Calculated properties

compound, space group, case, method, remark, result, experiment
trigonal SnRu3Sc2, #164, -, DFT-PBEsol, -, elastic constant C33 300.1 GPa; elastic constant C44 79.81 GPa; Poisson's ratio (Hill average) 0.306; longitudinal speed of sound in a polycrystal 5.632 km/s; transverse speed of sound in a polycrystal 2.977 km/s; elastic Debye temperature 394.0 K, -
tetragonal ZnHg2Cd2S5, #119, -0.5% biaxial strain in the (001) plane, PET-OMat-S (machine-learned potential), -, "energy relative to the unstrained cell 0.195 meV/atom; mean in-plane stress, positive in tension -0.249 GPa", -
chernovite-(Y) (yttrium arsenate), -, -, SCAN0, -, calculated band gap 7.06 eV, -
monoclinic ZnHgBe2Se4, #8, -, DFT (LDA), doubtful: it includes the strain energy of another functional's geometry, energy of formation -0.54 eV/atom, -
CrVO4-type gallium phosphate, #63, -, DFT-PBEsol, -, volume 10.4 Å³/atom, "GaPO4 (P3121): volume = 12.60 Å³/atom (173 K, diffraction)"
orthorhombic Pt2Nb, #71, -, optB86b-vdW, -, density of states within about 0.2 eV of the Fermi level 0.561 states/eV per atom; mean Fermi velocity 6.065 10⁵ m/s, -
Ta2HfAsP2, Amm2, -, r²SCAN+SOC, -, density of states within about 0.2 eV of the Fermi level 0.588 states/eV per atom, -
orthorhombic Al2InN3, #36, -, PET-OMAD-S (machine-learned potential), -, elastic Debye temperature 625.4 K, -
triclinic WTlLu5O12, #1, -, DFT-HSE06, -, calculated smallest direct gap 4.105 eV, -
RbNiSe2, I-4m2, -, AM05, -, density of states within about 0.2 eV of the Fermi level 0.735 states/eV per atom; mean Fermi velocity 3.742 10⁵ m/s, -
W2SeSTe2, P1, -, rVV10, -, bulk modulus 43 GPa, -
tetragonal HgRuZr2, #123, -, revTPSS, doubtful: it includes the strain energy of another functional's geometry, energy of formation -0.43 eV/atom, -
monoclinic BeCaSe2, #8, -, mBEEF, doubtful, hole mass (harmonic mean over directions) 1.311 m_e, -
trigonal MgCa2Te3, #164, -, DFT-PBEsol, -, elastic constant C13 29.16 GPa; elastic constant C33 73.18 GPa; elastic constant C44 30.64 GPa; Poisson's ratio (Hill average) 0.252; longitudinal speed of sound in a polycrystal 4.113 km/s; transverse speed of sound in a polycrystal 2.369 km/s, -
monoclinic PtBaP2, #10, -, MACE-MPA-0 (machine-learned potential), -, bulk modulus 74 GPa, -
PdCl4, I41md, -, DFT-r2SCAN, -, density 3.604 g/cm³; mean distance to the nearest neighbour 2.300 Å; lattice constant a 7.830 Å; lattice constant c 7.462 Å; mean distance from Cl to its nearest neighbour 2.312 Å, -
tetragonal BiCaO2I, #107, -, DFT-PBEsol, -, lowest optical phonon at the zone centre (negative if imaginary) 50.81 cm⁻¹, -
rhombohedral OsThH6, #166, at 4 GPa, PBEsol+SOC, without LO-TO splitting, top optical phonon 2062 cm-1, -
trigonal lithium iodide, #164, -, r²SCAN+D3(BJ), -, volume 31.9 Å³/atom, LiI (Fm-3m): volume = 27.00 Å³/atom (diffraction)
orthorhombic cadmium metatantalate, #44, -, DFT-r2SCAN, -, volume 12.8 Å³/atom, -
orthorhombic InAgSSe, #24, -, mBJ, -, calculated band gap 1.28 eV, -
Ir3Si2, P-3m1, -, DFT (LDA), -, energy of formation -0.64 eV/atom, -
trigonal Al3Nb3Si2C4, #164, -, PET-OMat-S (machine-learned potential), -, shear modulus (Hill average) 65.36 GPa; Young's modulus (Hill average) 173.8 GPa; elastic constant C11 308.2 GPa; elastic constant C12 108.3 GPa; elastic constant C13 107.2 GPa; elastic constant C33 267.8 GPa, -
Ba2SeH2, I4/mmm, -, r²SCAN+D3(BJ), -, lowest optical phonon at the zone centre (negative if imaginary) 74.12 cm⁻¹; mean electronic relative permittivity 4.746; long-wavelength refractive index (mean over directions) 2.179; birefringence (extraordinary less ordinary index) -0.005, -